Computed values

1. (110)-oriented germanium surface, H-terminated 8.0 Å slab: PBE+D3(BJ) electron affinity 3.56 eV
2. MgAu2Al in P63/mmc: MACE-MPA-0 (machine-learned potential) (remark: without LO-TO splitting) highest Γ-point phonon frequency 269 1/cm
3. indium(II) selenide, freestanding sheet: DFT (PBE) electron affinity 3.79 eV
4. (010)-oriented orthorhombic titanium tantalum germanide TiTaGe2 surface in Amm2, thickness t = 6.0 Å: DFT (r2SCAN) WF 3.83 eV
5. CoFe in Cmmm, (100) surface, 5.6 Å film: DFT (PBEsol) DOS near EF (about ±0.2 eV) 1.042 states/eV per atom, spin polarisation in the vicinity of the Fermi level -76.45 %, largest atomic spin magnetic moment 2.859 μB
6. (100)-oriented orthorhombic scandium cobalt carbide Sc3CoC4 surface in Immm, thickness t = 5.1 Å: DFT (PBEsol) mean nearest-neighbor separation 1.815 angstrom, film thickness measured between the outermost atomic centers 3.332 angstrom, min. internuclear distance 1.353 angstrom
7. tetragonal potassium magnesium antimonide KMgSb in P4/nmm: HSE06@PBE theoretical min. direct gap 1.863 eV
8. orthorhombic hafnium zirconium titanium oxide HfZrTi2O8 in Pmmm: DFT (r2SCAN) theoretical band gap 2.27 eV
9. Ni2Ge in Pnma, (001) surface, 10.9 Å film: DFT-LDA (remark: doubtful: it includes the strain energy of another functional's geometry) γ_surf 2.36 J/m²
10. rhombohedral Co4SbAs3S4 in R3: hybrid DFT (HSE06) (remark: doubtful: it includes the strain energy of another functional's geometry) ΔE_mix vs. P213 CoSbS and P213 CoAsS 20.81 meV per atom
11. (10-11)-oriented hexagonal GST-124 surface, thickness t = 11.2 Å: PET-MAD-S 1.6 (machine-learned potential) γ_surf 0.23 J/m²
12. (11-20)-oriented rhombohedral intermetallic HfTa surface in R-3m, thickness t = 7.6 Å: DFT (r2SCAN) (remark: doubtful: it includes the strain energy of another functional's geometry) γ_surf 2.14 J/m²
13. rhombohedral titanium indium oxide TiIn3O6 in R3: DFT (PBE) heat of formation -1.83 eV per atom
14. cubic Sn4TeS3 in Pm-3m: DFT (r2SCAN) (remark: doubtful: the cell and its end members may not have kept one structure) ΔE_mix vs. Fm-3m SnTe and Fm-3m SnS 73.41 meV per atom
15. rhombohedral titanium chromium carbide TiCrC2 in R-3m, neutral interstitial carbon, calculated in a cell of 28 atoms: DFT (PBEsol) DOS near EF (about ±0.4 eV) 0.558 states/eV per atom
16. vanadium oxymonochloride, neutral missing oxygen atom in a sheet, calculated in a cell of 24 atoms: DFT (PBEsol) DOS near EF (about ±0.4 eV) 0.792 states/eV per atom, spin polarisation in the vicinity of the Fermi level 88.96 %, net spin magnetic moment per cell 16 μB, largest atomic spin magnetic moment 1.534 μB
17. orthorhombic Ag2In2Te3Se in Fmm2: DFT (PBEsol) GH 13.95 GPa, polycrystalline Young's modulus (Hill) 38.07 GPa, maximum zone-centre vibrational frequency of the computational cell 187.1 1/cm, ΔE_mix vs. P-4m2 AgInTe2 and P-4m2 AgInSe2 5.619 meV per atom, Poisson's ratio (Voigt–Reuss–Hill average) 0.364, longitudinal sound velocity vl (polycrystalline) 3.306 km/s
18. (11-20)-oriented trigonal Pb3C2Ge surface in P3m1, thickness t = 6.0 Å: DFT (PBE) WF 3.63 eV
19. thenardite-type disilver sulfate: B3LYP theoretical band gap 3.30 eV; vs measured: optical gap = 3.86 eV (at room temperature, by diffuse reflectance, on a polycrystalline sample)
20. rhombohedral Sb in R-3m, (11-20) surface, 10.9 Å film: DFT-LDA (remark: doubtful: it includes the strain energy of another functional's geometry) γ_surf 0.60 J/m²
21. (11-20)-oriented trigonal magnesium zinc oxide MgZnO2 surface in P3m1, thickness t = 6.5 Å: SevenNet-0 (machine-learned potential) γ_surf 1.12 J/m²
22. trigonal Mg3SSeTe in P3m1, neutral missing magnesium atom (next to 1 Se and 3 Te), 54-atom supercell, referenced to the pure elements: DFT (PBE) E_f 3.18 eV
23. rhombohedral MoAsBr in R3m, freestanding sheet, thickness 1 layer: rev-vdW-DF2 (remark: doubtful) electron affinity 5.41 eV
24. rhombohedral titanium iron cobalt oxide Ti2FeCoO6 in R3: DFT (PBEsol) magnetic moment 0.70 Bohr magnetons per atom